Simulation summary

* ZrTiCN in #123, Vac_N⁰ defect, supercell of 32 atoms: DFT (r2SCAN) DOS within ~0.4 eV of E_F 0.281 states/eV per atom
* L12 Ru₃Nb(111) surface, slab thickness = 9.0 Å: DFT-PBE mean nearest-neighbour (NN) spacing 2.630 Å, slab thickness between the outermost nuclei 6.610 Å, minimum interatomic distance 2.601 Å
* HfZr2Ti2N5 in C2/m: PET-OMat-S (machine-learned potential) compression modulus 238 GPa
* ordered Ba₀.₅Sr₀.₅NbO₃ in #123: DFT (r2SCAN) volume per atom 13 Å3/atom
* alpha-Al₂O₃ in #167: DFT-PBEsol formation enthalpy -3.1 eV per atom [lab value: formation enthalpy -1670 kJ/mol (corundum, 293 K)]
* CrSi2-type Sn₂Hf(0001) surface, slab thickness = 7.6 Å: DFT-PBE work function φ 4.1 eV
* Pt3NiSi4 in Pm: DFT-PBE DOS within ~0.4 eV of E_F 0.266 states/eV per atom
* ordered Ba₀.₅Sr₀.₅FI, ultrathin sheet: DFT-PBE conduction band minimum below the vacuum level 2.3 eV
* WNbTe₄ in #187, Oᵢ⁰ defect, supercell of 24 atoms: rev-vdW-DF2 maximum host-atom displacement 0.209 Å
* fct FePt: MEAM (force field) volume per atom 13 Å3/atom [lab value: volume 13.80 Å³/atom (diffraction)]
* NbTiC in #156: DFT-PBE cell length a 3.085 Å, cell parameter along the c axis 4.939 Å
* CoPd in P-6m2, (11-20) surface, 6.6 Å film: DFT-PBEsol mean nearest-neighbour (NN) spacing 2.429 Å, slab thickness between the outermost nuclei 5.448 Å, minimum interatomic distance 2.301 Å
* NbSSe in #164, ultrathin sheet, layer count 2: DFT (LDA) DOS within ~0.2 eV of E_F 0.873 states/eV per atom
* ordered HgSe₀.₅Te₀.₅(112̄0) surface in #156, slab thickness = 8.9 Å: DFT-PBEsol valence band maximum below the vacuum level 5.2 eV
* NiTiSi₂(100) surface in #31, slab thickness = 9.5 Å: DFT (LDA) (remark: doubtful: it includes the strain energy of another functional's geometry) surface energy 1.7 J m⁻²
* Cu₂Mn in #164: DFT-PBE formation enthalpy 0.2 eV per atom
* PtPdS4 in P2/m, sheet, 1 layer: PET-MAD-S 1.6 (machine-learned potential) (remark: doubtful: it includes the strain energy of another functional's geometry) formation enthalpy -0.4 eV per atom
* ordered Hf₀.₂₅Zr₀.₇₅O₂ in #121: HSE06@PBE calculated largest energy gap near the Fermi level 6.153 eV, calculated occupied-unoccupied gap 6.153 eV
* ordered InAs₀.₂₅P₀.₅Sb₀.₂₅ in #121: DFT-PBEsol compression modulus 56 GPa
* NbTi₂HfN₄ in #25: DFT-PBEsol DOS within ~0.4 eV of E_F 0.410 states/eV per atom
* ordered W₀.₅Mo₀.₅O₃ in #6, ultrathin sheet, layer count 2: rev-vdW-DF2 (remark: doubtful) conduction band minimum below the vacuum level 7.2 eV
* Ag₃CuSO in #160: DFT-PBE hole effective mass (harmonic mean over directions) 0.473 m₀, shear modulus (VRH average) 2.57 GPa, Hill-averaged Young's modulus 7.59 GPa, highest phonon frequency at q = 0 for the cell used in the calculation 574.2 cm⁻¹, energy relative to the composition-weighted average of Ag₄SO and Cu₄SO in their P4̄3m forms -14.40 meV per atom, Poisson's ratio ν_H in the Hill approximation 0.478
* C11b Zr₂Cu(110) surface, slab thickness = 11.3 Å: DFT-PBEsol mean nearest-neighbour (NN) spacing 2.744 Å, slab thickness between the outermost nuclei 8.868 Å, minimum interatomic distance 2.712 Å
* fergusonite NbYO₄ in #15, Ta_Nb defect, 1 of 4 replaced: PET-OMat-S (machine-learned potential) ΔE_sub -1.0 eV